Computed values

Calculations on monoclinic TiHf2TaSe8 (C2/m) with r²SCAN+D3(BJ)+SOC yield a density of states within about 0.4 eV of the Fermi energy of 0.351 states/eV per atom.

With HLE16, we obtain for the neutral Rh self-interstitial in trigonal CsRhSe2 (P-3m1) (36-atom supercell) a net spin magnetisation per cell of 1 μB and a largest local spin magnetic moment μ_spin of 0.556 μB.

Calculations on Ni incorporated on the Ag sublattice in gamma-CuTi-type TiAg (12.5% Ni doping) with PBEsol yield a density of states within about 0.4 eV of the Fermi energy of 0.642 states/eV per atom.

With r2SCAN, we obtain for B incorporated on the Al sublattice (site 1 of 2) in monoclinic In5Al2Sb7 (Cm) (1 out of 6) an a of 7.842 Å, a b-axis lattice constant of 4.526 Å, a unit cell dimension c of 26.04 Å, a mean dopant-site bond length (CN = 4) of 2.417 Å and a per-atom volume change ΔV/V_0 of -1.826 %.

Calculations on Sc2InGa2N5 (C2/m) with r2SCAN (remark: doubtful) yield a hole conductivity effective mass (directional harmonic mean) of 0.675 m0.

Calculations on a sheet of ReSTe (P-1) (2 layers) with HSE06+D3 yield a theoretical bandgap of 1.6 eV.

With optB88-vdW, we obtain for a (001) slab of orthorhombic TiFeP (Pnma) (13.4 Å thick layer) a theoretical bandgap of 0.0 eV.

Calculations on Ir3Rh15Al17Ga (Cm) with HSE06 yield a density of states within about 0.4 eV of the Fermi energy of 0.228 states/eV per atom.

Calculations on a (10-10) slab of rhombohedral ScHfP2 (R-3m) (5.3 Å thick layer) with HSE06 yield a density of states within about 0.2 eV of the Fermi energy of 0.476 states/eV per atom.

With TM, we obtain for a (010) slab of orthorhombic Au3Sn2 (Fdd2) (7.0 Å thick layer) (remark: doubtful) a density of states within about 0.2 eV of the Fermi energy of 0.471 states/eV per atom.

Calculations on monoclinic Sr2YScAu4Zn4 (C2/m) with SevenNet-l3i5 (machine-learned potential) yield a cell volume per atom of 23 Å3/atom.

With r2SCAN, we obtain for orthorhombic LaZn2In (Pmma) an a of 5.384 Å, a b-axis lattice constant of 4.271 Å, a unit cell dimension c of 7.758 Å, a volumetric mass density of 7.157 g/cm³, an average nearest-neighbour interatomic distance of 2.802 Å and a shortest interatomic distance d_min of 2.628 Å.

Calculations on Ga incorporated on the Sn sublattice in cubic BaSnO3 (1 out of 8) with r²SCAN+rVV10 (remark: doubtful) yield a net spin magnetisation per cell of 0.000 μB and a largest local spin magnetic moment μ_spin of 0.000 μB.

With r2SCAN, we obtain for Ba incorporated on the La sublattice (8-fold site) in monoclinic La4IrO7 (C2/m) (1 out of 12) an a of 13.81 Å, a b-axis lattice constant of 3.907 Å, a unit cell dimension c of 9.615 Å, a mean dopant-site bond length (CN = 8) of 2.763 Å and a per-atom volume change ΔV/V_0 of 2.029 %.

Calculations on a neutral Sb-on-Ti antisite in TiNb2Sb (P42/mmc) (32-atom cell, from the pure elements) with r²SCAN+SOC (remark: doubtful: it includes the strain energy of another functional's geometry) yield a formation energy E_f of 1.0 eV.

With HSE06, we obtain for the (11-20) surface of BaPdAg2 (R-3m) (9.3 Å film) an E_vac − E_F of 3.3 eV.

Calculations on neutral Zr on the Hf site (next to 1 C and 5 N) in tetragonal HfZrCN (P4mm) (48-atom cell, μ_i = μ_i(pure element)) with r²SCAN+rVV10 yield a formation energy E_f of -0.1 eV.

Calculations on Si incorporated on the Ge sublattice in hexagonal Zr5Ge3 (P6_3/mcm) (1 out of 12) with r2SCAN yield a substitutional energy of 0.0 eV.

With PBEsol, we obtain for Pt4Co (I4/m) a density of states within about 0.4 eV of the Fermi energy of 1.330 states/eV per atom, a near-E_F spin polarization of -25.74 % and a largest local spin magnetic moment μ_spin of 1.950 μB.

With r2SCAN, we obtain for orthorhombic Rb2PtAs2 (Cmcm) an a of 6.712 Å, a b-axis lattice constant of 14.61 Å, a unit cell dimension c of 6.318 Å, a volumetric mass density of 5.530 g/cm³, an average nearest-neighbour interatomic distance of 2.845 Å and a shortest interatomic distance d_min of 2.419 Å.

Calculations on Cu substituting for Mo (site 2 of 2) in β′-MoO3 (P21/c) (1 in 8) with HSE06 (remark: doubtful: the cell isn't fully relaxed) yield a theoretical widest band gap in the vicinity of the Fermi level of 1.774 eV, a theoretical E_gap (HOMO-LUMO) of 1.774 eV, a net spin magnetisation per cell of 5 μB and a largest local spin magnetic moment μ_spin of 1.254 μB. When undoped MoO3 (Pnma) is measured, the band gap is 2.8 eV (powder, diffuse reflectance).

With r²SCAN+D3(BJ), we obtain for a neutral Nb monovacancy in trigonal NbW3S6Se2 (P3m1) (48-atom cell, μ_i = μ_i(pure element)) a formation energy E_f of 6.0 eV.

With OFR2, we obtain for Mo incorporated on the Rh sublattice in L12 VRh3 (1 out of 24) a density of states within about 0.4 eV of the Fermi energy of 0.762 states/eV per atom.

With PBEsol, we obtain for a (110) slab of cubic Ba2As (Fm-3m) (16.4 Å thick layer) a theoretical bandgap of 0.0 eV.